Calculated properties

Within r2SCAN+D4, TiTeSe (P3m1, No. 156) is found to have a theoretical energy gap of 0.00 eV.
Within r2SCAN+rVV10, RbSnS3 (P-1, No. 2) is found to have a theoretical energy gap of 1.81 eV.
ZrSiPo (P4/nmm) was studied in HSE06, where its theoretical energy gap equals 0.00 eV.
BaCuVO3(PO4) (Pnma, No. 62) was studied in r2SCAN+U, where its theoretical energy gap equals 2.33 eV.
TiSn4O10 (P-421m, No. 113) was studied in HSE06, where its theoretical energy gap equals 3.18 eV.
Within r2SCANh, Pb4SnTeS4 (R3m, No. 160) is found to have a theoretical energy gap of 0.81 eV.
SrN2 (I4/mmm) was studied in r2SCAN, where its theoretical energy gap equals 0.00 eV.
Within PBE0, ilmenite-type ZnTiO3 is found to have a theoretical energy gap of 5.62 eV. As measured, it has a band gap of 3.1 eV.
As2S5 (Fdd2, No. 43) was studied in HSE06, where its theoretical energy gap equals 3.10 eV. When As2S5 (amorphous) is measured, the optical gap is 2.2 eV (optical absorption edge).
Within HSE06, SrAg2GeS4 (I-42m, No. 121) is found to have a theoretical energy gap of 1.38 eV. Experimentally, SrAg2GeS4 (I-42m) has a band gap of 1.73 eV (tetragonal Ag2BaGeS4 type, powder, diffuse reflectance).
Within r2SCAN, Ti3Pt2Zn (Pmma, No. 51) is found to have a theoretical energy gap of 0.00 eV.
orthorhombic Y2TiO5 (Pnma, No. 62) was studied in r2SCANh, where its theoretical energy gap equals 4.86 eV.
Within HSE06, BaNi2F6 (Pnma, No. 62) is found to have a theoretical energy gap of 6.33 eV.
Within HSE06, YAgCr2O8 (I-4m2) is found to have a theoretical energy gap of 2.36 eV.
Within r2SCAN, Ca2Cu6As5 (I4/mmm, No. 139) is found to have a theoretical energy gap of 0.00 eV.
Within r2SCAN, β-ZnP2 (P21/c) is found to have a theoretical energy gap of 0.97 eV. In experiments on it, the band gap is 1.6 eV (beta, monoclinic, exciton optical spectroscopy).
MnIrO4 (I41md) was studied in r2SCAN, where its theoretical energy gap equals 0.12 eV.
KNbO(P2O7) (P21/c, No. 14) was studied in HSE06, where its theoretical energy gap equals 5.19 eV.
Ca2Al2O5 (Ima2) was studied in GW (G₀W₀@r2SCAN), where its theoretical energy gap equals 6.40 eV.
Sr4Hg3Tl (I4/mmm, No. 139) was studied in r2SCAN, where its theoretical energy gap equals 0.00 eV.
Within DD-r2SCANH, VBO4 (C2221) is found to have a theoretical energy gap of 5.71 eV.
Within HSE06, orthorhombic CaGeO3 perovskite is found to have a theoretical energy gap of 3.87 eV.
langbeinite-type Rb2Ca2Be3F12 was studied in HSE06, where its theoretical energy gap equals 9.17 eV.
Cu2InBSe4 (I-42m, No. 121) was studied in HSE06, where its theoretical energy gap equals 0.81 eV.
Within r2SCAN, ilmenite NiTiO3 (R-3, No. 148) is found to have a theoretical energy gap of 2.36 eV.
LuNbN2 (Pnma, No. 62) was studied in HSE06, where its theoretical energy gap equals 0.00 eV.
Within HSE06, Na2CdS2 (P3m1, No. 156) is found to have a theoretical energy gap of 2.01 eV.
GaSiTe (R-3m, No. 166) was studied in r2SCAN, where its theoretical energy gap equals 1.02 eV.
Fe8Ga2Si (C2/m, No. 12) was studied in r2SCAN, where its theoretical energy gap equals 0.00 eV.
Tl2Te3 (C2/c, No. 15) was studied in DD-RSH-CAM with spin-orbit coupling, where its theoretical energy gap equals 0.79 eV. Experimentally, it has a band gap of 0.7 eV.
Within r2SCAN+rVV10, YNi2Si2 (I4/mmm, No. 139) is found to have a theoretical energy gap of 0.00 eV.
Te2O5 (P21, No. 4) was studied in an optimally tuned hybrid with spin-orbit coupling, where its theoretical energy gap equals 3.86 eV.